We ran an estimate of Ce³⁺'s light (PBEsol ΔSCF and a learned potential's force constants, scaled to measurement) on Li₃SrAlO₄ (P1̄) and found that its estimated Ce³⁺ 5d→4f emission energy is 2.63 eV.

We ran DFT-r2SCAN on Mn₂RuAg (P4/mmm) and found that its ΔH_f is -0.1 eV per atom.

We ran G0W0@r²SCAN (with r²SCAN's spin-orbit coupling added) on GaSi₃C₃N (Amm2) and found that its computed direct bandgap E_g,dir (G0W0 with SOC) is 2.67 eV and its computed difference between the direct and fundamental band gaps (G0W0+SOC) is 0.01 eV.

We ran r²SCAN's bands and phonons, by Fröhlich's formula on CuReO₄ (Cmcm) and found that its dimensionless Fröhlich carrier–phonon coupling (greater of α_e and α_h, r²SCAN phonons) is 1.1.

We ran DFT-r2SCAN on rhombohedral perovskite LaGaO₃ and found that its Wulff-averaged surface energy is 1.22 J/m2, its surface area fraction of the dominant form on the equilibrium crystal shape is 42 %, its flatness of the Wulff construction is 1, its elongation ratio of the Wulff shape is 1.02, its equilibrium morphology sphericity is 0.94 and its 5 nm particle formation energy is -2.851 eV per atom.

We ran DFT-r2SCAN on MgBe₁₀C₄N₂ (P4̄m2) and found that its ΔH_f is -0.5 eV per atom.

When BaSr₂La₂YTe₆ (P4̄m2) is calculated with r²SCAN+rVV10, the bulk elastic modulus is 47 GPa.

We ran r²SCAN+rVV10 on VGa₂Al(110) surface (I4̄m2) and found that its γ_surf is 1.8 J/m2.

We ran r²SCAN+U on GdYBi22Cu8O48 (C2) (remark: the magnetic order is undecided) and found that its magnetic moment is 0.1 μ_B/atom.

When hydrogen at an interstitial site in WB (Pnma) is calculated with DFT-r2SCAN, the binding energy of an extra hydrogen atom to the host lattice is -1.67 eV, the relaxation volume of one H interstitial is 2.6 Å³ and the net cell magnetic moment change ΔM for one added H atom is 0.00 Bohr magnetons.

We ran DFT-r2SCAN on Cu₂VO₄ (I4₁/amd) and found that its ΔH_f is -1.6 eV per atom.

When La2O (P4/mmm) is calculated with r²SCAN+rVV10, the magnetic moment is 0.0 μ_B/atom.